Calculations on Li2Mo2O5(SeO3)2 [Pmn21] with HSE06+D3 yield a V/N of 13 Å³ per atom. With G0W0 from HSE06, we obtain for cubic SrF2 [Fm-3m] (on the r2SCAN structure) a computed band gap Eg of 11.7 eV. Calculations on trirutile cobalt antimonate with DFT (LDA) yield an E_f of -1.5 eV per atom. Calculations on L12 Rh₃Sc with vdW-DF3-opt2 yield an a of 3.895 angstrom. In experiments on Rh3Sc (Pm-3m), a = 3.898 Å (diffraction). Calculations on cubic zirconium tungstate [#198] with BEEF-vdW yield a single-crystal elastic constant C33 of 132 GPa, a single-crystal elastic constant C44 of 27.8 GPa and a single-crystal elastic constant C66 of 27.8 GPa. Experiment gives it a C44 of 26.2 GPa (alpha, cubic, single crystal, 300 K, pulse-echo ultrasound). Calculations on zinc silicate-I with PBE0 yield a V/N of 13 Å³ per atom. When it is measured, the volume is 12.46 Å³/atom (diffraction). With B3LYP, we obtain for calcite-type cobalt carbonate a bulk modulus B of 121 GPa. Experimentally, it has a bulk modulus of 125 GPa. Calculations on tetragonal CuBaTeF [#129] with DFT-PBE yield a V/N of 23 Å³ per atom. With vdW-DF3-opt2, we obtain for corundum-type V2O3 [R-3c] an E_f of -2.5 eV per atom. In the lab, it shows a formation enthalpy of -290 kcal/mol (298 K). Calculations on monoclinic chromium tetraphosphide [#15] with DFT (r2SCAN) yield a V/N of 16 Å³ per atom. With HSE06+D3, we obtain for rhombohedral bismuth ferrite [#161] a single-crystal elastic constant C33 of 164 GPa, a single-crystal elastic constant C44 of 42.3 GPa and a single-crystal elastic constant C66 of 57.2 GPa. In the lab, it shows a C44 of 40 GPa (by acoustic pump-probe spectroscopy, on a single crystal). With BEEF-vdW, we obtain for hexagonal holmium manganite [#185] an isotropic modulus of rigidity of 70.5 GPa, a polycrystalline elastic modulus E of 182 GPa, an aggregate Poisson's ratio of 0.294, a single-crystal elastic constant C11 of 205 GPa, a single-crystal elastic constant C12 of 96.0 GPa and a single-crystal elastic constant C13 of 115 GPa. Calculations on cubic IrHo [#221] with r²SCANh yield an a of 3.382 angstrom. Experimentally, it has a = 3.383 Å (diffraction). With r²SCAN-L, we obtain for tellurantimony (antimony telluride) an E_f of -0.1 eV per atom. As measured, Sb2Te3 (R-3m) has a formation enthalpy of -56.5 kJ/mol (rhombohedral, 298 K). With r²SCAN+D3, we obtain for orthorhombic zinc monoantimonide [#61] a bulk modulus B of 59 GPa. Measurements on it find a bulk modulus of 54.8 GPa (roughly, at 300 K, from ultrasonic elastic constants). Calculations on orthorhombic Cs₄GeP₄Se₁₂ [#29] (at the r2SCAN+rVV10 geometry) with PBE0 (remark: it relaxed far from the starting structure) yield a computed Eg (direct) of 2.82 eV.